First-principles data

| Compound | Symmetry | Method | V/N [Å^3/atom] | experiment |
|---|---|---|---|---|
| Pt<sub>4</sub>Ni<sub>7</sub>Nb | No. 2 | r2SCAN meta-GGA | 13 | - |
| Fe2PdPt3 | Fddd | r2SCAN meta-GGA | 14 | - |
| C<sub>17</sub>H<sub>20</sub>F<sub>2</sub>N<sub>4</sub>O<sub>3</sub>S | No. 1 | r2SCAN+rVV10 | 9 | volume = 9.35 Å³/atom (293 K, diffraction) |
| Mg3TeO6 | R3 | r2SCAN meta-GGA | 11 | - |
| zirconium monosulfide (ZrS) | No. 109 | r2SCAN meta-GGA | 18 | ZrS (P4/nmm): volume = 19.88 Å³/atom (diffraction) |
| TaK<sub>2</sub>FrTe<sub>4</sub> | No. 121 | r2SCAN+rVV10 | 42 | - |
| Rh<sub>3</sub>Mg<sub>3</sub>Ge | No. 166 | r2SCAN meta-GGA | 16 | - |
| FeNa<sub>4</sub>SbO<sub>6</sub> | No. 5 | r2SCAN+U | 11 | - |
| ordered Hf<sub>0.5</sub>Ti<sub>0.5</sub>Al | No. 123 | r2SCAN meta-GGA | 17 | - |
| CoTl<sub>2</sub>LiF<sub>6</sub> | No. 71 | r2SCAN+U | 14 | - |
| Rh<sub>4</sub>Hf | No. 87 | r2SCAN meta-GGA | 15 | - |
| Cr<sub>4</sub>Hf<sub>2</sub>Ge<sub>5</sub> | No. 72 | r2SCAN meta-GGA | 16 | - |
| ordered Sr<sub>3.5</sub>Ca<sub>0.5</sub>MnFe<sub>3</sub>O<sub>12</sub> | No. 38 | r2SCAN+U | 11 | - |
| C<sub>15</sub>H<sub>11</sub>NO<sub>4</sub> | No. 2 | r2SCAN+rVV10 | 9 | - |
| PdLaSr | No. 12 | r2SCAN meta-GGA | 34 | - |
| CuSrN | No. 15 | r2SCAN meta-GGA | 18 | CuSrN (Pnma): volume = 17.92 Å³/atom (diffraction) |
| PdRu<sub>3</sub>Ti<sub>4</sub> | No. 47 | r2SCAN meta-GGA | 15 | - |
| PtBaSi<sub>2</sub> | No. 63 | r2SCAN meta-GGA | 22 | - |
| Zn<sub>2</sub>TlRb<sub>3</sub>F<sub>8</sub> | No. 164 | r2SCAN meta-GGA | 20 | - |
| Ni<sub>4</sub>Mg<sub>5</sub>Y<sub>9</sub> | No. 123 | r2SCAN meta-GGA | 24 | - |
| HoPmO<sub>2</sub>Te | No. 11 | r2SCAN meta-GGA | 21 | - |
| Ni<sub>3</sub>La<sub>4</sub>Sb<sub>8</sub> | No. 115 | r2SCAN+rVV10 | 26 | - |
| Mo<sub>3</sub>CsBr<sub>3</sub>Cl<sub>4</sub> | No. 163 | r2SCAN+U+rVV10 | 29 | Mo3CsBr3Cl4 (P31c): volume = 29.28 Å³/atom (diffraction) |
| FeZnGeO<sub>4</sub> | No. 91 | r2SCAN+U | 11 | - |